Computed values

According to MS2, a (110) surface slab of HfRu (about 9 Å thick, with zirconium in place of the outermost hafnium) has a work function of 4.36 eV.
At the PBE+D3(BJ) level, a nanosheet of 1T-titanium diselenide (space group #164) (thickness of 4 layers) shows a work function of 5.36 eV.
At the LDA level, the (100) surface of WMoN2 (space group Imm2) (4.3 Å film) shows a work function of 4.25 eV.
At the PBEsol level, the (110) surface plane of ordered Ta0.5Nb0.5C (space group #123) (film 4.4 angstroms in thickness) shows a work function of 3.44 eV.
According to HSEsol, As substituting for S (3-fold site) in a sheet of Bi4S3Te3 (1 in 6) (remark: doubtful) has a work function of 6.05 eV.
According to rev-vdW-DF2, a (100) surface slab of germanium telluride (about 12 Å thick, with cadmium in place of the outermost germanium) has a work function of 4.89 eV.
According to r2SCAN+D3(BJ), a Si-on-Bi substitution (Si_Bi) in a sheet of BiSbTe3 (25% Si substitution) has a work function of 5.13 eV.
At the optB88-vdW level, the (110) surface plane of CoPd (space group #47) (film 6.4 angstroms in thickness) shows a work function of 5.18 eV.
At the PBEsol level, the (100) surface of ZrTiSi2 (space group P21/m) (5.1 Å film) shows a work function of 3.78 eV.
Experimentally, TaS2 (P63/mmc) has a work function of 5.6 eV. At the MS2 level, a nanosheet of tantalum disulfide (space group #166) (thickness of 2 layers) shows a work function of 5.20 eV.
According to PBEsol, the (001) surface plane of LaMnSi2 (space group #63) (film 8.0 angstroms in thickness) has a work function of 3.68 eV.
Measurements on NiSi (Pnma) find a work function of 4.84 eV (approximate value). At the PBEsol level, the (001) surface of B20 NiSi (space group P213) (9.0 Å film) shows a work function of 4.80 eV.
At the HSEsol level, a sheet of WMoTe2Se2 (remark: doubtful: this k-mesh is coarse for a metal) shows a work function of 4.72 eV.
In the lab, the (110) surface of Mo (Im-3m) shows a work function of 4.95 eV ((110) face). According to PBEsol, the (110) surface plane of molybdenum (space group #229) (film 11.1 angstroms in thickness) has a work function of 4.62 eV.
According to PBEsol, the (11-20) surface plane of Al6Ni (space group #166) (film 4.2 angstroms in thickness) has a work function of 4.34 eV.
According to LDA, a (010) surface slab of ordered W0.5Mo0.5 (slab thickness ca. 9 Å, Miller indices {110} in the underlying cubic lattice, Ru substitution at the outermost Mo positions) has a work function of 5.06 eV.
At the SCAN level, the (11-20) surface plane of AgAl3Cu (space group #156) (film 6.3 angstroms in thickness) shows a work function of 4.61 eV.
At the PBE level, the (010) surface plane of AsMoP (space group #36) (film 5.8 angstroms in thickness) shows a work function of 4.78 eV.
At the PBEsol level, the (110) surface plane of Heusler Co2SnTi (film 4.2 angstroms in thickness) shows a work function of 4.17 eV.
At the PBE level, the (110) surface plane of B2 RuTi (space group #221) (film 8.7 angstroms in thickness) shows a work function of 4.56 eV.
At the PBE level, the (010) surface plane of indium monosulfide (space group #58) (film 16.0 angstroms in thickness) shows a work function of 4.44 eV.
At the PBEsol level, the (001) surface of epsilon-Ti2N (space group P42/mnm) (7.5 Å film) shows a work function of 3.21 eV.
According to PBE, the (11-20) surface plane of CHfNZr (space group #160) (film 4.9 angstroms in thickness) has a work function of 3.41 eV.
At the r2SCAN level, a (0001) film of Mn3Ir (about 8 Å thick, with Al for the outermost Mn) shows a work function of 4.72 eV.
According to PBE, the (001) surface of TiGeSi (space group C2/c) (4.3 Å film) has a work function of 3.91 eV.
According to PBE, the (100) surface plane of BLaNNi (space group #129) (film 3.7 angstroms in thickness) has a work function of 2.72 eV.
According to LDA, the (110) surface plane of Al2CuRh (space group #123) (film 6.3 angstroms in thickness) has a work function of 4.76 eV.
At the PBE level, a sheet of WMoO6 (space group Amm2) (2 layers) (remark: doubtful) shows a work function of 8.00 eV.
At the LDA level, a Sb-on-Sn substitution (Sb_Sn) (next to 5 S and 1 Se) in a sheet of S7SeSn3Ti (16.7% Sb substitution) shows a work function of 6.14 eV.
When Fe (Im-3m) is measured, the work function is 4.48 eV (thermionic emission). At the PBEsol level, the (0001) surface plane of hcp iron (space group #194) (film 21.1 angstroms in thickness) (remark: doubtful) shows a work function of 5.29 eV.
At the PBEsol level, the (101) surface plane of As2BaCo2 (space group #139) (film 3.7 angstroms in thickness) shows a work function of 4.25 eV.
At the PBEsol level, the (100) surface of WGeSi (space group I4mm) (4.9 Å film) shows a work function of 4.87 eV.